DFT results

At the r2SCAN level, AuRbCsF6 (Cm) (biaxial ε_∥ = +3%, (010) plane) shows a strain-induced change in total energy of 3.912 meV atom⁻¹ and an average in-plane stress (tensile positive) of 1.055 GPa.
At the r2SCAN level, Si2CGe (Fmm2) (ε = -2.4% along [001], all other strain components zero) shows a mean nearest-neighbour (NN) spacing of 1.944 angstrom, a min. Si–1NN distance of 1.913 angstrom and a longest Si–X distance (X = first-shell neighbor) of 1.913 angstrom.
According to r2SCAN, ZrRb2Cl2I4 (C2/m) has an average electronic part of the relative permittivity of 3.667 and an isotropically averaged refractive index n(λ → ∞) of 1.915.
At the r2SCAN+D4 level, AuLa2LiO2Te2 (P-4m2) shows a hole effective mass m_h* harmonically averaged over directions of 0.430 m0.
According to r2SCAN, L12 FeNi3 (Pm-3m) (biaxial ε_∥ = -1.2%, (001) plane) has a V/N of 10.7 Å^3/atom. Measurements on unstrained FeNi3 (Pm-3m) find a volume of 11.14 Å³/atom (diffraction).
At the HSE06+D3 level, InPS4 (I222) (remark: doubtful: it relaxed to a cell whose proportions differ from the given one's by over 8%) shows a computed E_g of 3.43 eV. Measurements on InPS4 (I-4) find a band gap of 3.44 eV.
According to TPSSh, ZrPbK2Te4 (P2/m) has a V/N of 35.7 Å^3/atom.
At the r2SCAN level, Nb5Ta2Ti (I4/mmm) (fixed TiTa2W5 cell) shows an ab-plane electron-phonon resistivity at 300 K of 21.55 micro-ohm cm, a ρ_ph(300 K) along c of 22.19 micro-ohm cm, an EPC constant λ of 1.225 and a mean free path of electrons at 300 K of 2.434 nm.
According to rVV10, MoSnS2Se2 (P-6m2) (fixed TiMoS2Se2 cell) (remark: without LO-TO splitting) has an ω_max(Γ) of 370 cm^-1.
According to vdW-DF3-opt1, CaAg3Ge (P4mm) has a V/N of 20.5 Å^3/atom.
According to BLYP, SnNiCu2 (P4/mmm) has a ΔE_f of 0.15 eV per atom. Experiment gives SnNiCu2 (alloy, Fm-3m) a formation enthalpy of -56.39 kJ/mol (298 K, tin solution drop calorimetry).
At the MACE-MPA-0 (machine-learned potential) level, SnCo2MnSc2 (P-3m1) shows a Voigt–Reuss–Hill shear modulus of 55.75 GPa, an aggregate Young's modulus Y (VRH) of 139.1 GPa, an elastic constant C11 of 167.3 GPa, an elastic constant C12 of 43.45 GPa, an elastic constant C13 of 50.84 GPa and an elastic constant C33 of 207.4 GPa.
According to PBEsol, CdPb3Se4 (C2/m) ((010) in-plane biaxial strain of -2.25%, no out-of-plane cell relaxation) (remark: doubtful) has a static relative permittivity of 68.6.
According to r2SCAN, BaScCu2Ge2 (P-3m1) has an ab-plane electron-phonon resistivity at 300 K of 25.40 micro-ohm cm, a ρ_ph(300 K) along c of 59.66 micro-ohm cm, an EPC constant λ of 0.292 and a mean free path of electrons at 300 K of 10.07 nm.
At the optB88-vdW level, MgLa (Imma) shows a V/N of 31.5 Å^3/atom. Measurements on MgLa (Pm-3m) find a volume of 31.17 Å³/atom (diffraction).
According to HSE06, Au2MgO4 (I4_1/a) has a computed lowest direct bandgap of 2.951 eV.